First-principles data

| Crystal | Space group | Case | Theory | Atomic volume [Å³/atom] | experiment |
|---|---|---|---|---|---|
| Ti2Si5C7 | R3m | - | PBEsol | 11 | - |
| chalcopyrite cadmium tin diarsenide | - | - | AM05 | 28 | - |
| Si7C5Ge2 | No. 160 | P = 2 GPa | LDA | 13 | - |
| Li2HfZr3N6 | No. 8 | P = 2 GPa | HSE06 | 11 | - |
| Ta2Nb2VN5 | P-6m2 | +3% biaxial strain in the (0001) plane | PBEsol | 11 | - |
| NiAs-type CrTe | P63/mmc | - | r2SCAN | 24 | volume 21.31 Å³/atom (diffraction) |
| V2Co4PtGeSi4 | No. 107 | P = 7.5 GPa | PBEsol | 11 | - |
| GdAu2Ge2 | No. 139 | - | PBEsol | 20 | - |
| InGaAl2P4 | No. 160 | - | AM05 | 22 | - |
| PtNi2Ga | No. 119 | - | r2SCAN | 12 | - |
| Y2ZnAl | No. 123 | - | LDA | 21 | - |
| CaSnCl4 | No. 12 | - | rev-vdW-DF2 | 29 | - |
| MnFe2 | Fmmm | +0.8% biaxial strain in the (001) plane | PBEsol | 11 | - |
| Ni2CuTi5 | Imm2 | - | EAM (force field) | 15 | - |
| PtNiAl2 | No. 225 | - | LDA | 13 | - |
| In5N2P2Sb | No. 160 | P = 2 GPa | BEEF-vdW | 23 | - |